Cu4KS3 (space group Cmcm, No. 63); r2SCAN+rVV10; Drude plasma energy (maximum over directions) 3.57 eV; ratio of the highest to the intermediate plasma energy ħω_p 3.1
Zr3CdC (space group Cmcm); r2SCAN+rVV10; ΔE_f -0.54 eV atom⁻¹
Cs3CuS4Ti (space group P2/c, No. 13), temperature: 300; Boltzmann equation in PET-OMAD, on a structure that the potential relaxed and DFT didn't; average lattice thermal conductivity at 300 K from the Boltzmann transport equation with a machine-learned potential 0.31 W m-1 K-1; κ_L along the highest-κ_L direction (BTE, MLIP, 300 K) 0.53 W m-1 K-1; lowest principal lattice thermal conductivity (LTC) at 300 K from a phonon BTE calculation with a machine learning potential (MLP) 0.17 W m-1 K-1; κ_L anisotropy (max/min) at 300 K from the phonon BTE with an ML potential 3.12; average isotopically pure lattice thermal conductivity at 300 K (BTE, machine-learning potential) 0.32 W m-1 K-1; MLIP-BTE average phonon linewidth normalized by frequency at 300 K 7.7 %
Be7SiN6 (space group Pc); r2SCAN; atomic volume 7.2 Å3/atom
NOSc2 (space group R-3m, No. 166); PBEsol; resistivity of a square wire of width 8 nm at 300 K 22.4 μΩ·cm
Au2Ge2Sr (space group I4/mmm, No. 139); PBEsol; ω_log 5.2 meV; London penetration depth λ_L in the clean limit 46 nm; clean-limit coherence length 480 nm; Fermi-surface variation of the superconducting energy gap Δ 49 %; λ_ep⟨(ħω)²⟩ 75 meV²
Ti3NbCN3 (space group R3m); r2SCAN; magnetization M 0.00 μB per atom
manganese tetrafluoride (space group P4_332, No. 212), temperature: 300; Boltzmann equation in r2SCAN+U; r2SCAN+U Boltzmann-transport phonon thermal conductivity anisotropy factor (highest/lowest direction) at T = 300 K 1.00; mean relative phonon linewidth at 300 K (BTE, r2SCAN+U) 2.6 %; proportion of κ_lat due to intermode phonon tunnelling at 300 K (Boltzmann transport, r²SCAN+U) 25 %
lead palladium oxide (space group Imma, No. 74); r2SCAN; ΔE_f -0.93 eV atom⁻¹
TaOI2 (space group C2/m), temperature: 300; r2SCAN+rVV10; highest directional κ_L at 300 K (r2SCAN+vdW) 24.0 W m-1 K-1; worst-direction phonon thermal conductivity k_ph at 300 K (Boltzmann transport, r2SCAN) 0.87 W m-1 K-1; ratio of the largest to the smallest principal lattice thermal conductivity at 300 K in r2SCAN with van der Waals interactions 27.4; average lattice thermal conductivity κ_L at 300 K without isotope scattering (Boltzmann transport equation, r2SCAN) 12.41 W m-1 K-1; average frequency-normalised phonon broadening at 300 K from r2SCAN including dispersion interactions 1.0 %; off-diagonal share of the lattice thermal conductivity at 300 K from r2SCAN Boltzmann transport 1 %
AsCa3Sb (space group R-3, No. 148); derived from G0W0 from r2SCAN (with r2SCAN's spin-orbit coupling added); theoretical absolute deviation of the G0W0 bandgap with spin-orbit coupling from 2.3 eV 0.16 eV
BC7NSi7 (space group R3m, No. 160); r2SCAN; ΔE_f -0.32 eV atom⁻¹
K2Pd3Te4 (space group Fmmm, No. 69); r2SCAN+rVV10, averaged at 300 K; average hole effective mass 0.64 m0
AsCuHfSi (space group P4/nmm, No. 129); r2SCAN; magnetization M 0.00 μB per atom
CaZn4Se4S (space group Imm2); HSE06; atomic volume 23.9 Å3/atom
zirconium monohydride (space group P4/nmm, No. 129); vdW-DF3-opt2; atomic volume 13.0 Å3/atom; vs measured: ZrH (P42/mmc): volume 13.01 Å³/atom (diffraction)
GeSnY (space group Cmcm, No. 63); PBEsol; electron-phonon resistivity at 300 K 17.1 μΩ·cm
BaNdO(BO3) (space group P-6m2); r2SCAN; ΔE_f -3.23 eV atom⁻¹
Ac4Bi3Po (space group I4/mmm, No. 139); linear response in PBEsol; dimensionless e-ph coupling constant 0.20
F24Ge2Sn4Ti3 (space group C2, No. 5); HSE06; theoretical smallest direct gap 4.18 eV
LiNi2O4 (space group P2/m, No. 10); r2SCAN; theoretical smallest direct gap 0.52 eV
tetragonal spinel LiZnNbO4 (space group P4322); r2SCAN+rVV10; atomic volume 10.9 Å3/atom; vs measured: volume 11.07 Å³/atom (293 K, diffraction)
La2N (space group R-3m, No. 166); PBEsol; magnetization M 0.00 μB per atom
CaCdN (space group P4/nmm); PBEsol; e-ph-limited resistivity at 300 K, minimised over current direction 11.13 μΩ·cm; maximum-to-minimum directional resistivity ratio 39.71; electron-phonon resistivity at 77 K in the Ziman approximation 2.54 μΩ·cm; temperature coefficient of resistivity (TCR) due to electron-phonon scattering at 300 K 0.39 % per K; Drude transport lifetime τ_tr at T = 300 K 16.5 fs; unscreened plasma energy ħω_p calculated with the PBEsol functional 4.24 eV
BiRhY (space group F-43m, No. 216); PBEsol; ω_log 12.1 meV; London penetration depth λ_L in the clean limit 58 nm; clean-limit coherence length 302 nm; Fermi-surface variation of the superconducting energy gap Δ 14 %; λ_ep⟨(ħω)²⟩ 98 meV²
hexagonal SrNiO3 (space group P63/mmc); r2SCAN+U+rVV10; atomic volume 11.7 Å3/atom
As4Sr3Zn3 (space group I-43d, No. 220); HSE06; theoretical band-gap energy 1.08 eV
SrZnSb2 (space group Pnma); r2SCAN+rVV10; spectral width of the hyperbolic region 0.00 eV; CIELAB chroma C*_ab 14; lightness in CIE L*a*b* colour space 67; redness (a*) 8; b* -12; solar absorptance of a flat surface 54 %
potassium tetraiodopalladate (space group P4/mmm, No. 123); r2SCAN+rVV10; ρ 4.05 g/cm^3; energy above the lowest-energy combination of other phases 34 meV per atom; crystal binding energy relative to isolated atoms 2.78 eV atom⁻¹
Br3GaPb (space group R3c, No. 161); r2SCAN; electron density-of-states effective mass 4.173 m0; lightest principal electron mass 0.948 m0; electron effective mass in the heaviest direction 1.45 m0; energy of the next band above the CBM at the same k-point, relative to the CBM 0.13 eV; hole density-of-states effective mass 1.48 m0; hole effective mass in the lightest direction 0.803 m0
thallium bromide (space group Cmcm, No. 63); a calculation of masses (PBEsol's bands fitted to HSE06's, with spin-orbit coupling); n-type Fermi surface complexity factor N_v*K* from HSE06 2.3; m*_DOS,e (HSE06) 0.58 m0; smallest principal electron effective mass (HSE06) 0.31 m0; largest principal electron effective mass (HSE06) 0.35 m0; minimum same-k energy spacing from the lowest conduction band to the next near the conduction band minimum in HSE06 0.39 eV; assured Fermi surface complexity factor for electrons from HSE06 2.0
CuK5Sb2 (space group P6_3/mmc, No. 194); HSE06; theoretical band-gap energy 1.20 eV